{"compound": "NaMgSb", "space_group": "P4/nmm", "measured": "a = 4.653, c = 7.64 Å (diffraction)", "method": "PBE", "density [g/cm³]": 3.361, "mean distance to the nearest neighbour [Å]": 3.010, "lattice constant a [Å]": 4.656, "lattice constant c [Å]": 7.705, "mean distance from the Na site to its 9 nearest neighbours [Å]": 3.486}